## (131) BTaW2 surface [Cmcm, no. 63]
DFT-PBEsol results
surface energy: 3.75 J/m2

## α-O2Sb
DFT-r2SCAN results
cell volume per atom: 13.0 Å3/atom
observed: volume 12.90 Å³/atom (diffraction)

## HfO4Sn [Pmmm, no. 47]
Boltzmann equation in r2SCAN results
ratio of coherence conductivity κc to total lattice thermal conductivity κL at 300 K (BTE with the r2SCAN functional): 1.41 %
κL anisotropy (max/min) at 300 K from the r²SCAN phonon BTE: 1.77
smallest principal value of the lattice thermal conductivity tensor at 300 K calculated with the r²SCAN functional: 20.6 W/mK
average phonon linewidth-to-frequency ratio at 300 K from the Boltzmann transport equation with r2SCAN: 1.09 %
Tr(κL)/3 at 300 K from DFT (r2SCAN) and the Boltzmann transport equation: 26.62 W/mK

## LaNa6Sb3 [R-3m, no. 166]
perturbation theory (r2SCAN) results
ε∞ (AMSET input): 9.8

## N4ReTi2W [P-6m2, no. 187]
DFT-r2SCAN results
modulus of elasticity in shear: 218 GPa
elastic modulus: 540 GPa

## Os3Sc14Te8 [P4/mnc, no. 128]
r2SCAN+rVV10 results
net spin moment: 0.00 Bohr magnetons per atom

## Hf2HgOs5Ti4 [P4/mmm, no. 123]
DFT-PBEsol results
modulus of elasticity in shear: 95 GPa
elastic modulus: 246 GPa

## F2Mn2OSe2Sr2 [I4/mmm, no. 139]
Boltzmann equation in the hybrid HSE06 results
κC/(κP + κC) at 300 K (phonon BTE, HSE06): 14.16 %
average phonon linewidth as a percentage of frequency at 300 K from a BTE calculation at the HSE06 level: 5.18 %